thallium tetrafluoroaluminate (C2/c, no. 15)
functional: PBEsol
total magnetic moment per atom: 0.00 Bohr magnetons per atom

Y3Cu4Sn4 (Immm)
functional: r2SCAN
total magnetic moment per atom: 0.00 Bohr magnetons per atom

KGe2V3O9 (Cmcm, no. 63)
functional: r2SCAN+U
remark: the magnetic order is undecided
total magnetic moment per atom: 0.00 Bohr magnetons per atom

Cs2LiLaBi2 (P3m1, no. 156)
functional: r2SCAN
total magnetic moment per atom: 0.00 Bohr magnetons per atom

GaSeI (P3m1, no. 156)
functional: r2SCAN+rVV10
total magnetic moment per atom: 0.00 Bohr magnetons per atom

FeSbO2F4 (Cc, no. 9)
functional: r2SCAN+U
total magnetic moment per atom: 0.00 Bohr magnetons per atom

Li2CuFeO4 (I-4m2, no. 119)
functional: r2SCAN+U
total magnetic moment per atom: 0.00 Bohr magnetons per atom

Zr2Mn3Ni (R-3m, no. 166)
functional: r2SCAN
total magnetic moment per atom: 1.23 Bohr magnetons per atom

LiCu2PS4 (I-42m)
functional: r2SCAN
total magnetic moment per atom: 0.00 Bohr magnetons per atom

cubic BaFeO3
functional: r2SCAN+U
total magnetic moment per atom: 0.80 Bohr magnetons per atom
experiment: saturation moment per atom 0.7 μB (cubic perovskite, powder, in a saturating field, magnetisation)

LiNdCd2 (Fm-3m, no. 225)
functional: r2SCAN
remark: 4f moments left out
total magnetic moment per atom: 0.00 Bohr magnetons per atom

Pb2Au4SeS3 (C2)
functional: r2SCAN+rVV10
total magnetic moment per atom: 0.00 Bohr magnetons per atom